DFT results

## NiFeSe$_{2}$ (space group P$\bar{3}$m1, #164)
DFT (PBE) results
heat of formation: -0.08 eV/atom

## Pt2GeSi (space group Pmc21)
WC results
remark: doubtful: it includes the strain energy of another functional's geometry
heat of formation: -0.60 eV/atom

## PdNb2S6 (space group C2/m)
DFT-LDA results
remark: doubtful: it includes the strain energy of another functional's geometry
heat of formation: -0.96 eV/atom

## chalcopyrite InCuS$_{2}$
DFT (PBE) results
heat of formation: -0.50 eV/atom
expt.: formation enthalpy = -222 kJ/mol, or -0.574 eV per atom (give or take 0.034, from 902 to 1,110 K, by Knudsen-cell mass spectrometry)

## TiWS$_{4}$ (space group Imma, #74)
PET-OMAD-S (machine-learned potential) results
heat of formation: -0.95 eV/atom

## HfTiN2 (space group P-6m2)
RPBE results
remark: doubtful: it includes the strain energy of another functional's geometry
heat of formation: -1.43 eV/atom

## In3GaTeSe3 (space group Cm)
DFT-LDA results
remark: doubtful: it includes the strain energy of another functional's geometry
heat of formation: -0.42 eV/atom

## ZrHfPbBaO$_{6}$ (space group Pmmm, #47)
r2SCAN meta-GGA results
heat of formation: -3.16 eV/atom

## ordered TiAl$_{0.5}$Ga$_{0.5}$O$_{3}$ (space group R3, #146)
LAK results
remark: doubtful: it includes the strain energy of another functional's geometry
heat of formation: -2.86 eV/atom

## Cd$_{2}$Ni$_{3}$Ti$_{3}$Si (space group Amm2, #38)
DFT-LDA results
remark: doubtful: it includes the strain energy of another functional's geometry
heat of formation: -0.35 eV/atom

## Mg$_{2}$Sr Laves phase
DFT (PBEsol) results
heat of formation: -0.10 eV/atom
expt.: formation enthalpy = -21.3 kJ/mol (MgZn2 type (C14), 298 K)

## Ga$_{3}$In$_{2}$As$_{3}$N$_{2}$ (space group C2, #5)
PET-MAD-S 1.6 (machine-learned potential) results
heat of formation: -0.28 eV/atom

## Nb$_{3}$TiC$_{2}$N$_{2}$ (space group P$\bar{6}$m2, #187)
PET-OMat-S (machine-learned potential) results
heat of formation: -0.91 eV/atom

## PtSe (space group P42/m)
r2SCAN meta-GGA results
remark: doubtful: it includes the strain energy of another functional's geometry
heat of formation: -0.37 eV/atom

## Ni$_{6}$PtFe (space group P4/mmm, #123)
MACE-MPA-0 (machine-learned potential) results
heat of formation: -0.07 eV/atom

## ordered Mg$_{0.5}$Cd$_{0.5}$Se (space group I$\bar{4}$2d, #122)
PET-OMat-S (machine-learned potential) results
heat of formation: -0.94 eV/atom

## ordered Zr$_{1.5}$Ti$_{0.5}$N (space group Amm2, #38)
DFT (PBE) results
heat of formation: -1.25 eV/atom

## CoMnB$_{2}$ (space group Pmn2$_{1}$, #31)
DFT (PBE) results
heat of formation: -0.41 eV/atom

## Cd$_{2}$BaSb$_{2}$ (space group P$\bar{3}$m1, #164)
DFT (PBEsol) results
heat of formation: -0.53 eV/atom

## RuPtNi4Si6 (space group I-42m)
DFT-LDA results
heat of formation: -0.36 eV/atom

## ordered Ge$_{1.5}$SnSi$_{0.5}$N$_{4}$ (space group Pm, #6)
DFT (PBEsol) results
remark: doubtful
heat of formation: -0.13 eV/atom

## ordered InSbTe$_{2.5}$Se$_{0.5}$, 2D sheet
PET-OMat-S+D3(BJ) (machine-learned potential) results
heat of formation: -0.13 eV/atom

## KCdSb (space group P4/nmm)
DFT (PBEsol) results
heat of formation: -0.39 eV/atom

## B33 NiZr
DFT (PBE) results
heat of formation: -0.47 eV/atom
expt.: formation enthalpy = -101 kJ/mol (give or take 0.016, by direct synthesis calorimetry)